[GFN1-xTB (tight binding)] WMo2S6 (space group P3m1), -2% uniaxial strain along [11-20] (remark: doubtful: it relaxed to a cell whose proportions differ from the given one's by over 8%): volume = 17 Å^3/atom
[PET-OMat-S (machine-learned potential)] TlGeI3 (space group No. 160): volume = 46 Å^3/atom
[PBE+D3(BJ)] Ni3TeP3Cl3 (space group No. 146): volume = 20 Å^3/atom
[PBEsol] gallium aluminum arsenide Ga2AlAs3 (space group No. 44), +1.5% equibiaxial strain in (001): volume = 23 Å^3/atom
[PBE] Te2SeO9 (space group No. 164) (remark: doubtful): volume = 14 Å^3/atom
[PBEsol] ordered Zr0.25Ti0.75Si0.75Ge0.25 (space group No. 6), -0.75% equibiaxial strain in (010): volume = 15 Å^3/atom
[PET-OMat-S (machine-learned potential)] ZnCd2SSe2 (space group No. 44): volume = 26 Å^3/atom
[r2SCAN+D3(BJ)-ATM] ordered Hf0.5Ti0.5VO4 (space group No. 44): volume = 11 Å^3/atom
[SevenNet-l3i5 (machine-learned potential)] barium strontium titanium oxide Ba2SrTi3O9 (space group No. 156): volume = 13 Å^3/atom
[LDA] intermetallic WCrAl10 (space group No. 149): volume = 14 Å^3/atom
[PBE] monoclinic WO3 (space group P21/c): volume = 14 Å^3/atom [experimental value: volume 13.24 Å³/atom (diffraction)]
[PBEsol] anti-PbCl2-type Rb2S: volume = 34 Å^3/atom [experimental value: Rb2S (Fm-3m): volume 37.31 Å³/atom (diffraction)]
[MACE-MPA-0 (machine-learned potential)] manganese sulfide MnS (space group No. 216), under 2 GPa: volume = 21 Å^3/atom [experimental value: MnS (F-43m) at ambient pressure: volume 21.95 Å³/atom (diffraction)]
[PET-OMAD-S (machine-learned potential)] intermetallic SrPd5 (space group No. 191): volume = 18 Å^3/atom [experimental value: volume 18.66 Å³/atom (diffraction)]
[r²SCAN] ordered Ge0.5Si2.5N4 (space group No. 82): volume = 10 Å^3/atom
[rev-vdW-DF2] VSi3C4 (space group No. 156): volume = 11 Å^3/atom